{"compound": "Pt3Cs2S4", "space_group": "#69", "method": "r2SCAN+rVV10", "remark": "without LO-TO splitting", "highest phonon wavenumber at q = 0 (without LO–TO splitting) [1/cm]": 392}
{"compound": "Cu2SrO3", "space_group": "#65", "method": "PBEsol+U", "remark": "without LO-TO splitting", "highest phonon wavenumber at q = 0 (without LO–TO splitting) [1/cm]": 590}
{"compound": "SnInAuS3", "space_group": "#63", "method": "r2SCAN", "remark": "has imaginary modes; without LO-TO splitting", "highest phonon wavenumber at q = 0 (without LO–TO splitting) [1/cm]": 345}
{"compound": "Cu4Hf3Si4", "space_group": "#71", "method": "r2SCAN", "remark": "has imaginary modes; without LO-TO splitting", "highest phonon wavenumber at q = 0 (without LO–TO splitting) [1/cm]": 401}
{"compound": "KLa2TaO6", "space_group": "C2/m", "method": "r2SCAN", "remark": "without LO-TO splitting", "highest phonon wavenumber at q = 0 (without LO–TO splitting) [1/cm]": 808}
{"compound": "Sr3Se2S", "space_group": "#164", "method": "r2SCAN+rVV10", "remark": "without LO-TO splitting", "highest phonon wavenumber at q = 0 (without LO–TO splitting) [1/cm]": 239}
{"compound": "TlAl(SO4)2 (thallium aluminum sulfate)", "space_group": "#164", "method": "r2SCAN", "remark": "has imaginary modes; without LO-TO splitting", "highest phonon wavenumber at q = 0 (without LO–TO splitting) [1/cm]": 1298}
{"compound": "AgP3O8", "space_group": "#12", "method": "r2SCAN", "remark": "has imaginary modes; without LO-TO splitting", "highest phonon wavenumber at q = 0 (without LO–TO splitting) [1/cm]": 1296}
{"compound": "chalcopyrite silver thiogallate", "space_group": "#122", "method": "r2SCAN", "remark": "without LO-TO splitting", "highest phonon wavenumber at q = 0 (without LO–TO splitting) [1/cm]": 359, "experiment": "highest zone-centre phonon 368 cm⁻¹ (a transverse E mode)"}
{"compound": "LaCrO4 (lanthanum chromate(V))", "space_group": "#141", "method": "r2SCAN+U", "remark": "without LO-TO splitting", "highest phonon wavenumber at q = 0 (without LO–TO splitting) [1/cm]": 868}
{"compound": "AlGeS", "space_group": "R-3m", "method": "r2SCAN+rVV10", "remark": "without LO-TO splitting", "highest phonon wavenumber at q = 0 (without LO–TO splitting) [1/cm]": 439}
{"compound": "AuYBaTe3", "space_group": "#63", "method": "r2SCAN+rVV10", "remark": "has imaginary modes; without LO-TO splitting", "highest phonon wavenumber at q = 0 (without LO–TO splitting) [1/cm]": 166}
{"compound": "AgLaO2", "space_group": "#166", "method": "r2SCAN", "remark": "without LO-TO splitting", "highest phonon wavenumber at q = 0 (without LO–TO splitting) [1/cm]": 575}
{"compound": "Ru2O5", "space_group": "C2/m", "method": "r2SCAN", "remark": "without LO-TO splitting", "highest phonon wavenumber at q = 0 (without LO–TO splitting) [1/cm]": 812}
{"compound": "Cs2AgNbSe4", "space_group": "Fddd", "method": "r2SCAN+rVV10", "remark": "without LO-TO splitting", "highest phonon wavenumber at q = 0 (without LO–TO splitting) [1/cm]": 320}
{"compound": "CuAgF6", "space_group": "#148", "method": "r2SCAN", "remark": "without LO-TO splitting", "highest phonon wavenumber at q = 0 (without LO–TO splitting) [1/cm]": 514}
{"compound": "MnMgO3", "space_group": "#148", "method": "r2SCAN+U", "remark": "without LO-TO splitting", "highest phonon wavenumber at q = 0 (without LO–TO splitting) [1/cm]": 689}
{"compound": "Ag2BaSiSe4", "space_group": "#121", "method": "r2SCAN+rVV10", "remark": "has imaginary modes; without LO-TO splitting", "highest phonon wavenumber at q = 0 (without LO–TO splitting) [1/cm]": 413}
{"compound": "GaTi3C2", "space_group": "#194", "method": "r2SCAN", "remark": "without LO-TO splitting", "highest phonon wavenumber at q = 0 (without LO–TO splitting) [1/cm]": 671}
{"compound": "B2 PdMg", "method": "r2SCAN", "remark": "without LO-TO splitting", "highest phonon wavenumber at q = 0 (without LO–TO splitting) [1/cm]": 243}
{"compound": "orthorhombic lead antimonate", "space_group": "#46", "method": "r2SCAN", "remark": "without LO-TO splitting", "highest phonon wavenumber at q = 0 (without LO–TO splitting) [1/cm]": 757}
{"compound": "Ag3Sb", "space_group": "#59", "method": "r2SCAN", "remark": "without LO-TO splitting", "highest phonon wavenumber at q = 0 (without LO–TO splitting) [1/cm]": 135}
{"compound": "Suzuki-type Li6MgBr8", "space_group": "Fm-3m", "method": "r2SCAN", "remark": "without LO-TO splitting", "highest phonon wavenumber at q = 0 (without LO–TO splitting) [1/cm]": 356}
{"compound": "SmTlS2", "space_group": "#166", "method": "r2SCAN+rVV10", "remark": "without LO-TO splitting", "highest phonon wavenumber at q = 0 (without LO–TO splitting) [1/cm]": 268}